DFT results

LuSeF (P-6m2) | SOGGA (remark: doubtful: it includes the strain energy of another functional's geometry) | E − E(P4/nmm) 19.88 meV per atom
orthorhombic AuF2 (gold difluoride) (Cmce), under uniaxial strain of -2% in the [001] direction | r2SCAN+D3(BJ) | cell length a 6.000 Å | b-axis length 5.931 Å | lattice parameter c 5.097 Å | density 8.604 g/cm^3 | mean NN distance 2.088 Å | smallest first-neighbour distance of fluorine 2.088 Å
monoclinic Hg3MgSSe2Te (Cm), -2.4% biaxial strain parallel to (100) | PBEsol | ΔE vs. the undeformed cell 7.961 meV per atom | average in-plane stress (tensile positive) -1.854 GPa
CsCl-type CoFe, -2.4% biaxial strain parallel to (110) | HSE06 (remark: without LO-TO splitting) | top zone-centre optical mode 312 cm-1
monoclinic AlGaO8P2 (C2) | HSE06 | formation enthalpy -2.5 eV/atom
tetragonal Al2GaP3 (I-4m2), +2% biaxial strain parallel to (001) | PBEsol (remark: without LO-TO splitting) | top zone-centre optical mode 432 cm-1
Mg3Be2CdTe6 (Cm) | TPSS (remark: doubtful: it includes the strain energy of another functional's geometry) | alloy formation enthalpy from the P31m parent compounds Be5CdTe6 and Mg5CdTe6 38.79 meV per atom
tetragonal Mo2Nb3Ru (P4/mmm) | PET-OMAD-S (machine-learned potential) | G_H 70.22 GPa | Hill Young's modulus E_H 190.0 GPa | elastic stiffness constant C11 344.4 GPa | elastic stiffness constant C12 162.4 GPa | elastic stiffness constant C13 137.3 GPa | elastic stiffness constant C33 370.2 GPa
triclinic Bi3InO12Sb4 (P1) | PBEsol | compression modulus 25 GPa
tetragonal As2Pd2Sr (I4/mmm) | PET-OMAD-S (machine-learned potential) | formation enthalpy -0.8 eV/atom
MgSiO3 (P21/m) | SevenNet-0+D3(BJ) (machine-learned potential) | mean atomic volume 11 Å3/atom [experimental value: MgSiO3 (Pbca): volume 10.39 Å³/atom (diffraction)]
tetragonal BrPZn2 (P-4m2) | r2SCAN | mean phonon thermal conductivity κ_ph at a temperature of 300 K 2.212 W/m-K | phonon thermal conductivity κ_ph in the plane normal to c at room temperature 2.700 W/m-K | lattice thermal conductivity in the c direction at room temperature 1.236 W/m-K | Tr(κ_L)/3 at room temperature with zero isotopic mass variance 2.243 W/m-K